Calculated properties

* Ni2ScCaP2 (P-3m1, No. 164): r²SCAN reflectance (λ = 450 nm) 39 %, reflectance (λ = 550 nm) 44 %, reflectance (λ = 633 nm) 40 %, reflectance (λ = 650 nm) 42 %
* AuAg2Ca3 (P4/mmm, No. 123): r²SCAN Fermi-level DOS projected onto Ca 3d orbitals (per eV per Ca atom) 0.81, Fermi-level DOS projected onto Ag 4d orbitals (per eV per Ag atom) 0.030, Fermi-level DOS projected onto Au 5d orbitals (per eV per Au atom) 0.051
* Ba4Sb2N (I4/mmm): r2SCAN+rVV10 abs(m_spin) on N (SOC) 0.66 Bohr magnetons, total spin moment M_spin with spin–orbit coupling (SOC) 0.72 μB per formula unit
* NiSbP (P21/c, No. 14): r²SCAN Fermi-level DOS projected onto Ni 3d orbitals (per eV per Ni atom) 0.39, Fermi-level DOS projected onto Sb 5s orbitals (per eV per Sb atom) 0.061, Fermi-level DOS projected onto Sb 5p orbitals (per eV per Sb atom) 0.26, Fermi-level DOS projected onto P 3p orbitals (per eV per P atom) 0.29
* Bi2SnIn3Ca3 (P-62m, No. 189): r2SCAN+rVV10 occupied Sn 5p band center relative to the Fermi level -3.54 eV, Bi 6s electron count per atom (filled states) 1.8, occupied Bi 6s band center relative to the Fermi level -11.30 eV, Bi 6p electron count per atom (filled states) 4.1, occupied Bi 6p band center relative to the Fermi level -2.87 eV
* AuAgY (I4mm, No. 107): r²SCAN Im ε_inter at ħω = 0.5 eV 6.8, Im ε_inter at ħω = 0.75 eV 7.5, Im ε_inter at ħω = 1 eV 8.6, Im ε_inter at ħω = 1.25 eV 13, Im ε_inter at ħω = 1.5 eV 18, Im ε_inter at ħω = 2 eV 21
* W3NpK2O12 (R-3m, No. 166): r2SCAN+U mean Bader atomic volume of potassium 23.5 Å³, mean Bader atomic volume of neptunium 16.6 Å³, mean Bader atomic volume of tungsten 8.5 Å³, mean Bader atomic volume of oxygen 16.0 Å³
* Zr7Ni3 (P63mc): r²SCAN mean atomic volume 19.6 Å³/atom
* Sc2Co5SiB2 (P4/mbm): r²SCAN average partial charge on scandium by Bader partitioning 1.53 e, average partial charge on cobalt by Bader partitioning -0.39 e, average partial charge on silicon by Bader partitioning 0.03 e, average partial charge on boron by Bader partitioning -0.57 e
* BiPd6Nb (P4/mmm, No. 123): r²SCAN N(EF) 0.64 per eV per atom
* ZrNi (Pmma): r²SCAN Im ε_inter at ħω = 0.5 eV 40, Im ε_inter at ħω = 0.75 eV 29, Im ε_inter at ħω = 1 eV 33, Im ε_inter at ħω = 1.25 eV 28, Im ε_inter at ħω = 1.5 eV 23, Im ε_inter at ħω = 2 eV 20
* NiCoGd3 (C2/m, No. 12): r²SCAN magnetisation μ0M 2.24 T, P(EF) 14 % [observed: net moment = 4.42 μB/atom (in a field of 70 kOe, at 5 K, by magnetisation measurements, on a polycrystal)]
* InTe (Fm-3m): r2SCAN+rVV10 unscreened Drude plasma energy 6.80 eV, lowest bulk plasmon energy 1.64 eV, onset of interband transitions 1.74 eV, width of the transparent region above the plasmon frequency 0.09 eV, solar energy absorption of an opaque layer 38 %, VLT (10 nm film) 29 %
* L12 Pd3Cr (Pm-3m, No. 221): r²SCAN N(EF) 1.35 per eV per atom
* Hg4BiSe2Cl5 (P21/c, No. 14): r2SCAN+rVV10 mean Bader atomic volume of bismuth 20.5 Å³, mean Bader atomic volume of mercury 27.0 Å³, mean Bader atomic volume of selenium 29.0 Å³, mean Bader atomic volume of chlorine 31.5 Å³
* Ti2Se3 (P21/m, No. 11): r²SCAN minimum Ti–Se interatomic distance 2.50 Å